Simulation summary

| Formula | Symmetry | System | Functional | Remark | Maximum zone-center phonon frequency (no LO-TO splitting) [cm^-1] | measured |
|---|---|---|---|---|---|---|
| A-type lanthanum oxide | - | at 2.5 GPa | DFT (PBEsol) | without LO-TO splitting | 447 | La2O3 (P-3m1) at ambient pressure: highest zone-centre phonon = 408 cm⁻¹ (single crystal, Raman spectroscopy) |
| Li2PtGa | F-43m, #216 | - | DFT (PBEsol) | without LO-TO splitting | 433 | - |
| ScCuS2 | P3m1, #156 | +1.6% uniaxial strain along [0001] | DFT (PBEsol) | without LO-TO splitting | 366 | - |
| cubic boron arsenide | - | +1.2% uniaxial strain along [111] | GFN1-xTB (tight binding) | without LO-TO splitting | 699 | unstrained BAs (zinc blende, F-43m): highest zone-centre phonon = 697.7 cm⁻¹ (single crystal, Raman spectroscopy) |
| CaPd5 | P6/mmm | - | DFT (PBEsol) | without LO-TO splitting | 280 | - |
| half-Heusler niobium iron antimonide | - | at 6 GPa | DFT (PBEsol) | without LO-TO splitting | 287 | - |
| MoCu2Al | F-43m, #216 | - | DFT (PBEsol) | without LO-TO splitting | 312 | - |
| NaCl-type yttrium monosulfide | - | - | PET-OMAD-S (machine-learned potential) | without LO-TO splitting | 295 | - |
| hexagonal InGaO3 | P6_3/mmc, #194 | at 3 GPa | DFT (PBEsol) | without LO-TO splitting | 665 | - |
| rock-salt magnesium selenide | Fm-3m, #225 | - | DFT (PBE) | without LO-TO splitting | 174 | - |
| Mo2PtCu | P4mm | - | DFT (PBEsol) | without LO-TO splitting | 243 | - |
| cristobalite-type BPO4 | I-4 | at 3 GPa | DFT (PBEsol) | without LO-TO splitting | 1091 | - |